r²SCAN+rVV10 gives FrKI2 [R-3m] a zz component of the Fr electric-field-gradient tensor in its principal axis system of -9.82 ×10²¹ V/m², an asymmetry parameter η of the Fr EFG tensor of 0.00, a zz component of the K electric-field-gradient tensor in its principal axis system of 0.44 ×10²¹ V/m², an asymmetry parameter η of the K EFG tensor of 0.00, a modulus of the potassium nuclear quadrupole coupling e²Qq/h of 0.635 MHz and a maximum potassium nuclear quadrupole resonance (NQR) frequency of 0.318 MHz.
DFT-r2SCAN gives orthorhombic In4Sc3Y [Pmma] a zz component of the Y electric-field-gradient tensor in its principal axis system of -2.43 ×10²¹ V/m² and an asymmetry parameter η of the Y EFG tensor of 0.51.
DFT-HSE06 predicts that monoclinic KHC3O2 [P2_1/c] has a calculated smallest direct gap of 2.78 eV and a calculated band-gap energy (incl. SOC) of 2.75 eV.
DFT-r2SCAN predicts that orthorhombic BaMg4Zn2 [Cmmm] has a ρλ along the worst axis of 17.1 ×10⁻¹⁶ Ω m².
r²SCAN+rVV10 gives monoclinic La6PSe5 [C2/m] an Im ε_inter at ħω = 0.5 eV of 27, an Im ε_inter at ħω = 0.75 eV of 6.6, an Im ε_inter at ħω = 1 eV of 3.1, an Im ε_inter at ħω = 1.25 eV of 1.8, an Im ε_inter at ħω = 1.5 eV of 1.5 and an Im ε_inter at ħω = 2 eV of 1.7.
DFT-r2SCAN predicts that cubic MnRh2Zr [Fm-3m] has a saturation magnetisation μ_0M_s of 0.90 T and a DOS spin polarization at EF of 10 %.
DFT-r2SCAN gives hexagonal Al3Ca3RhSi2 [P-62m] a Ca 3d projected DOS at the Fermi level (states/eV per Ca atom) of 0.54, a Rh 4d projected DOS at the Fermi level (states/eV per Rh atom) of 0.54, an Al 3p projected DOS at the Fermi level (states/eV per Al atom) of 0.73 and a Si 3p projected DOS at the Fermi level (states/eV per Si atom) of 0.51.
DFT-r2SCAN predicts that tetragonal FeRhSn4 [I422] has a per-atom electron population of the occupied Sn(5p) states of 2.5 and an occupied Sn 5p band centre relative to EF of -3.88 eV.
r²SCAN + SOC predicts that tetragonal CoNSbSr2 [P4/mmm] has an orbital moment per Co atom (M ∥ c) of 0.067 μB and an orbital magnetic moment of cobalt with spins along the a axis of 0.068 μB.
DFT-r2SCAN predicts that orthorhombic As2O6Zn3 [Pbam] has an average net Bader charge per Zn atom of 1.36 e, an average net Bader charge per As atom of 1.78 e and an average net Bader charge per O atom of -1.27 e.
DFT-r2SCAN predicts that tetragonal AgLa2O4 [I4/mmm] has a Fermi-level density of states of 0.078 per eV per atom.
r²SCAN+rVV10 gives monoclinic Cl4LiLu [P2/c] an average volume of lithium atoms by Bader partitioning of 3.8 Å³, an average volume of lutetium atoms by Bader partitioning of 13.3 Å³ and an average volume of chlorine atoms by Bader partitioning of 30.5 Å³.
DFT-r2SCAN gives TaNbMo [Fmm2] a Ta 5d projected DOS at the Fermi level (states/eV per Ta atom) of 0.83, a Nb 4d projected DOS at the Fermi level (states/eV per Nb atom) of 0.79 and a Mo 4d projected DOS at the Fermi level (states/eV per Mo atom) of 0.53.
r²SCAN+rVV10 gives tetragonal KPPtS4 [I4/mcm] a distance between the nearest phosphorus and sulfur atoms of 2.06 Å, a distance between the nearest platinum and sulfur atoms of 2.33 Å and a distance between the nearest potassium and sulfur atoms of 3.27 Å.
DFT-r2SCAN predicts that monoclinic ClIn5S5 [P2_1/m] has a K0 of 38 GPa.
DFT-r2SCAN predicts that orthorhombic AuBa2Si3 [Fddd] has a density of states at the Fermi energy including spin-orbit interaction of 0.14 per eV per atom.
DFT-r2SCAN predicts that cubic PdSbSn [F-43m] has a L* value of 85, a CIE 1976 a* coordinate of -2, a CIELAB yellow-blue coordinate b* of 5 and a metric chroma C*ab of 6.
DFT-r2SCAN gives monoclinic B2F8Sr [C2/m] an effective mass of electrons of 0.66 m_0.
r²SCAN+rVV10 predicts that tetragonal Ca2Cl7CsK2 [I4/mmm] has an E_f of -2.57 eV per atom.
DFT-r2SCAN gives cubic C3CsMnN3 [Fm-3m] an Im ε_inter at ħω = 0.5 eV of 0.11, an Im ε_inter at ħω = 0.75 eV of 0.35, an Im ε_inter at ħω = 1 eV of 7.3, an Im ε_inter at ħω = 1.25 eV of 3.8, an Im ε_inter at ħω = 1.5 eV of 1.1 and an Im ε_inter at ħω = 2 eV of 0.17.
DFT-r2SCAN predicts that orthorhombic Ga6Rh5 [Immm] has a ρλ along the worst axis of 31.2 ×10⁻¹⁶ Ω m².
DFT-r2SCAN predicts that monoclinic AgBaO3Y [P2_1/m] has a dE_g/dP of 28.1 meV/GPa, a calculated band gap volume deformation potential of -2.51 eV, a calculated direct-gap volume deformation potential aV of -2.60 eV and a bulk modulus of 89.0 GPa.
r²SCAN+U gives monoclinic Cr2LiO12P3 [Cc] a saturation magnetisation μ_0M_s of 0.22 T.
r²SCAN+U gives orthorhombic FeGd2O7Sb [Imma] a calculated energy band gap of 2.44 eV. When FeGd2O7Sb (cubic pyrochlore, Fd-3m) is measured, the band gap is 2.15 eV (powder, UV-visible absorption).